Computed values

* high quartz (SiO$_{2}$): evGW@r²SCAN computed direct gap E$_{g}$,dir 9.963 eV; vs expt.: SiO2 (P42/mnm): optical gap 8.75 eV (single crystal, 290 K, optical absorption threshold)
* CuScSnSe4 (Imma): r²SCAN ρ 5.427 g/cc, ⟨d$_{NN}$⟩ 2.506 Å, a 7.698 Å, unit-cell parameter b 7.857 Å, c-axis lattice parameter 10.99 Å, Sc-site bond length averaged over the 6 nearest neighbours 2.711 Å
* monoclinic Rb$_{2}$Na$_{2}$Pb$_{4}$SbAs$_{3}$ (No. 8), -1% isotropic strain within the (001) plane: MS0 computed direct gap E$_{g}$,dir 0.696 eV
* tetragonal PtRhNiAl$_{3}$ (No. 99): SevenNet-l3i5 (machine-learned potential) (remark: without LO-TO splitting) highest phonon wavenumber at q = 0 (without LO–TO splitting) 358 cm^-1
* calcite-type InBO$_{3}$ (No. 167), uniaxially strained by +2% along [1$\bar{1}$00], zero transverse strain: HSE06@PBE computed E$_{gap}$ 4.39 eV; vs expt.: unstrained InBO3 (R-3c): band gap 5.4 eV (powder)
* orthorhombic TaNiP (No. 62): BEEF-vdW (remark: doubtful: it includes the strain energy of another functional's geometry) formation enthalpy -0.73 eV/atom
* Na2CdBr4 (Cmmm), -2.25% uniaxial strain along [001]: GGA-PBEsol cell volume per atom 28.7 Å³/atom
* Ca6SO2Cl6 (P-31m): SevenNet-l3i5+D3(BJ) (machine-learned potential) bulk modulus B$_{0}$ 32 GPa
* LiCu2SbS4 (I-42m): N12 hole effective mass (harmonic mean over directions) 0.438 m_e
* CaInI3 (R3m): HSE06+BSE lowest direct exciton binding energy 0.582 eV, energy of the lowest optically active exciton 3.770 eV, index of refraction n at a wavelength of 589 nm accounting for electron-hole attraction 2.331
* tetragonal IrNi$_{2}$Cu$_{2}$Al$_{5}$ (No. 99): PET-OMat-S (machine-learned potential) cell volume per atom 12.8 Å³/atom
* rhombohedral CdSnO$_{3}$ (No. 148), P = 10 GPa: HSE a 5.406 Å, c-axis lattice parameter 14.60 Å, ρ 7.529 g/cc, ⟨d$_{NN}$⟩ 2.052 Å, Cd-site bond length averaged over the 6 nearest neighbours 2.299 Å; vs expt.: CdSnO3 (R-3) at ambient pressure: a = 5.453, c = 14.96 Å; CdSnO3 (perovskite type, Pnma) at ambient pressure: density 7.615 g/cm³ (X-ray cell volume)
* rhombohedral ordered In$_{0.5}$Ga$_{0.5}$N (No. 166): RPA@r²SCAN formation enthalpy 0.03 eV/atom
* tetragonal Ru$_{2}$Ir$_{9}$Co (No. 123), -1% isotropic strain within the (100) plane: PBEsol+DMFT long-time d-shell moment in the paramagnet (maximum over sites) 0.341 μ_B, instantaneous d-shell moment (maximum over sites) 1.557 μ_B, m*/m$_{band}$ 1.131
* AlAsO4 (C2221), -2% biaxial strain in the (001) plane: GGA-PBEsol computed E$_{gap}$ 3.96 eV
* tetragonal LiSr$_{2}$AuO$_{4}$ (No. 123), +2% isotropic strain within the (001) plane: TASK hole effective mass (harmonic mean over directions) 1.384 m_e
* rhombohedral Ag$_{3}$TaSSe$_{3}$ (No. 160), -1% isotropic strain within the (11$\bar{2}$0) plane: HSE average electron effective mass 0.56 m_e
* WPtS3Se (Pm): vdW-DF-cx density of states within about 0.2 eV of the Fermi energy 0.398 states/eV per atom
* tetragonal WRh$_{4}$ (No. 87): EV93 density of states within about 0.2 eV of the Fermi energy 1.220 states/eV per atom
* Sr2CrTaO6 (Fm-3m), no spin: LDA+U (remark: doubtful: it includes the strain energy of another functional's geometry) total energy with respect to the ferromagnetically initialized calculation 3806 meV per Cr atom
* rhombohedral Ag$_{2}$SnCl$_{6}$ (No. 148), -2% isotropic strain within the (0001) plane: DD-PBE0 computed direct gap E$_{g}$,dir 3.981 eV
* rhombohedral ordered Mg$_{0.25}$Hg$_{0.75}$S (No. 160), +2.4% isotropic strain within the (0001) plane: HSE lattice strain Δd/d$_{0}$ of the (0001) planes -1.912 %
* tetragonal ZrGe$_{5}$As$_{8}$ (No. 82): HSE computed E$_{gap}$ 0.00 eV
* orthorhombic Y$_{6}$CdIn$_{5}$ (No. 65): r²SCAN computed E$_{gap}$ 0.00 eV